Computed values

tetragonal AgRhPt2Al4 in P4mm was studied in SOGGA11, where its formation energy equals -0.77 eV per atom.
Within PET-OMAD-S (machine-learned potential), monoclinic Ti2Ta4N3 in Cm is found to have a VRH shear modulus G of 125.0 GPa, a modulus of elasticity (Hill average) of 319.3 GPa, a Poisson's ratio (Voigt–Reuss–Hill average) of 0.277, a polycrystalline longitudinal sound velocity of 5.692 km s⁻¹, a transverse sound velocity v_t of the polycrystalline aggregate of 3.162 km s⁻¹ and a Debye temperature from elastic wave velocities of 449.3 K.
Nb3Ru4Cu in I4/mmm (-1.2% biaxial strain in the (001) plane) was studied in r2SCAN, where its strain perpendicular to the (001) plane equals 1.201 %.
Within PET-MAD-S 1.6 (machine-learned potential), Al5C3N in P63mc (+3% biaxial strain in the (10-10) plane) is found to have a mean atomic volume of 11.8 Å^3/atom. As measured, unstrained Al5C3N (P63mc) has a volume of 11.22 Å³/atom (diffraction).
hexagonal HfAg2 in P6/mmm was studied in PET-MAD-S 1.6 (machine-learned potential), where its bulk elastic modulus equals 124 GPa.
orthorhombic ordered Hf3Te0.5Se1.5 in Amm2 was studied in rVV10, where its mean atomic volume equals 23.1 Å^3/atom.
TaRh2B4 in Immm (+0.75% uniaxial strain along [001]) was studied in PBEsol, where its mean atomic volume equals 9.4 Å^3/atom.
Within LDA, orthorhombic ScBa2TaO6 in Amm2 (remark: doubtful) is found to have a mean atomic volume of 13.5 Å^3/atom.
cubic BZO in Pm-3m (uniaxially strained by -1% along [001]) was studied in GW (G₀W₀@HSE06), where its calculated energy band gap equals 5.15 eV. In experiments on unstrained BaZrO3 (perovskite, Pm-3m), the band gap is 5.0 eV (powder, optical spectroscopy).
tetragonal ScVO4 (scandium vanadate) in I41/amd (fixed DyVO4 cell) was studied in PBEsol, where its calculated minimum direct band gap equals 2.540 eV. When unstrained ScVO4 (I41/amd) is measured, the optical gap is 3.49 eV (77 K, lowest band of the luminescence excitation spectrum).
Zr4AlN3 in Pm-3m was studied in r2SCAN, where its softest optical mode frequency at q = 0 (negative if unstable) equals 115.2 1/cm.
Within HSE06, cubic Ni2GeO4 (nickel germanate) in Fd-3m (at 4 gigapascals) (remark: without LO-TO splitting) is found to have a highest-frequency Γ mode without LO–TO splitting of 790 1/cm.
Within r2SCAN, RbAlSi in P-6m2 (remark: without LO-TO splitting) is found to have a highest-frequency Γ mode without LO–TO splitting of 440 1/cm.
Within MACE-MPA-0 (machine-learned potential), Al2NiSi in P63/mmc (remark: doubtful: the cell is unstable against strain in DFT) is found to have a C11 of 115.0 GPa, a C12 of 174.6 GPa, a C13 of 61.11 GPa, a C33 of 172.2 GPa and a C44 of 10.82 GPa.
Within PBEsol, Hf3ZrRh2 in P4/mmm (on the lattice of Hf3TaRh2) is found to have a phonon-limited basal-plane resistivity at room temperature of 28.40 uOhm cm, a phonon-induced electrical resistivity in the c direction at room temperature of 59.71 uOhm cm, an electron-phonon coupling parameter of 0.624 and an electronic mean free path at room temperature of 3.938 nm.
tetragonal SrNiSi in P4/nmm ((001) in-plane biaxial strain of +1%) was studied in HISS (remark: without LO-TO splitting), where its highest-frequency Γ mode without LO–TO splitting equals 352 1/cm.
Within BEEF-vdW, monoclinic AgBiO3 (silver bismuthate) in C2/m is found to have a formation energy of -0.66 eV per atom.
Ca4ZnSe5 in R-3m was studied in LDA (remark: doubtful: it includes the strain energy of another functional's geometry), where its formation energy equals -1.72 eV per atom.
Within evGW0@r²SCAN, monoclinic Cu2HgSiSeS3 in Cm is found to have a calculated energy band gap of 1.06 eV.
orthorhombic MnPd2PtO6 in Cmmm ((001) in-plane biaxial strain of -0.75%) was studied in MACE-MPA-0 (machine-learned potential), where its softest optical mode frequency at q = 0 (negative if unstable) equals 111.1 1/cm.
monoclinic La2HfZrO7 in Cm (at 10 gigapascals) was studied in r2SCAN, where its calculated minimum direct band gap equals 3.587 eV.
Within optB86b-vdW, In2CO in R-3m is found to have a density of states within about 0.2 eV of the Fermi energy of 0.145 states/eV per atom.
tetragonal ordered Cd0.25Hg0.25Zn0.5Te in I-4 was studied in PBEsol, where its mean atomic volume equals 30.9 Å^3/atom.
TaPd2 in Cmcm (-0.8% biaxial strain in the (001) plane) was studied in r2SCAN (remark: doubtful), where its elastic strain energy equals 2.982 meV/atom and its mean in-plane stress σ_∥ (positive = tensile) equals -3.882 GPa.